DFT results

LAK run on RuIn3 in P42/mnm finished: V/N = 23.9 A^3/atom
HSE06+D3 run on layered lithium cobalt oxide finished: calculated energy gap = 4.33 eV
DFT-LDA run on Pd (palladium) finished: C33 = 274 GPa, C44 = 78.3 GPa, C66 = 78.3 GPa; vs experiment: C44 71.73 GPa (single crystal, 300 K)
SCAN run on Ag5IO6 (silver orthoperiodate) in R-3c finished: length of lattice vector a = 5.886 Å, length of lattice vector c = 32.511 Å; vs experiment: a = 5.937, c = 32.147 Å (diffraction)
G0W0@r2SCAN run on rock-salt VO in Fm-3m, on the r2SCAN+U structure finished: calculated energy gap = 2.34 eV
G0W0@HSE06 run on CdP4 (cadmium tetraphosphide) in P21/c, geometry optimized with r2SCAN finished: calculated lowest direct bandgap = 1.34 eV; vs experiment: band gap 0.91 eV
hybrid DFT (HSE06) run on KF in Fm-3m finished: high-frequency relative permittivity = 1.87; vs experiment: electronic permittivity 1.85
RPBE run on WCl4 (tungsten tetrachloride) in C2/m finished: V/N = 34.2 A^3/atom
DFT (r2SCAN) run on KClO4 in Pnma, on the r2SCAN+rVV10 structure (remark: of the electrons alone, at long wavelengths) finished: real part of the refractive index = 1.50, optical anisotropy Δn = 0.00401; vs experiment: refractive index 1.4717
RPBE run on corundum (alumina) finished: length of lattice vector a = 4.843 Å, length of lattice vector c = 13.226 Å; vs experiment: a = 4.758, c = 12.991 Å (sapphire, 298 K)
BEEF-vdW run on hexagonal magnesium diboride finished: longitudinal sound speed = 10.9 km/s, transverse acoustic velocity = 6.78 km/s, Debye temperature T_D = 1019 K; vs experiment: Debye temperature 920 K (calorimetric, effective value from 300 K specific heat)
HSEsol run on KBO2 in R-3c finished: calculated energy gap = 5.88 eV
PBE0 run on BiO(IO3) (bismuth oxyiodate) in Pca21 finished: formation energy per atom = -0.64 eV atom⁻¹
DFT (r2SCAN) run on orthorhombic barium bromide in Pnma finished: formation energy per atom = -2.55 eV atom⁻¹; vs experiment: formation enthalpy -757.7 kJ/mol (orthorhombic, 298 K)
HSE06+D3 run on NaCl-type ytterbium monoselenide finished: isotropic shear modulus = 42.1 GPa, isotropic modulus of elasticity E = 101 GPa, Poisson coefficient ν in the isotropic approximation = 0.199, C11 = 150 GPa, C12 = 9.0 GPa, C13 = 9.0 GPa
DFT (PBEsol) run on trirutile nickel tantalate finished: calculated lowest direct bandgap = 1.29 eV
revPBE run on HoFeO3 in Pnma (remark: in its own antiferromagnetic order; 4f moments left out) finished: total magnetic moment per atom = 0.00 Bohr magnetons per atom; vs experiment: saturation moment per atom 0.0082 μB (orthoferrite, in a saturating field, weak ferromagnetic moment of canted antiferromagnet)
rev-vdW-DF2 run on chalcopyrite zinc germanium arsenide in I-42d finished: formation energy per atom = -0.15 eV atom⁻¹; vs experiment: formation enthalpy -73.2 kJ/mol
MACE-MPA-0 (a learned potential that was trained on PBE), at its own relaxed structure and not DFT's run on monoclinic cadmium metasilicate finished: V/N = 13.3 A^3/atom; vs experiment: volume 12.62 Å³/atom (293 K, diffraction)
DD-r2SCANH with spin-orbit coupling run on tetragonal TlInTe2 in I4/mcm, on the r2SCAN+rVV10 structure finished: calculated energy gap = 0.98 eV; vs experiment: band gap 0.86 eV (indirect)
optB88-vdW run on D-type erbium(III) sulfide finished: V/N = 23.1 A^3/atom; vs experiment: volume 22.95 Å³/atom (diffraction)
LC-ωPBE run on Bi12TiO20 in I23, on the r2SCAN structure finished: calculated lowest direct bandgap = 8.77 eV
rVV10 run on Tl3AsS4 in Pnma finished: length of lattice vector a = 8.996 Å, b = 10.925 Å, length of lattice vector c = 9.213 Å; vs experiment: a = 8.894, b = 10.855, c = 9.079 Å (diffraction, on the paper's own axes)
r2SCAN+D4 run on kamiokite (Fe2Mo3O8) finished: length of lattice vector a = 5.765 Å, length of lattice vector c = 9.871 Å; vs experiment: a = 5.782, c = 10.053 Å (kamiokite)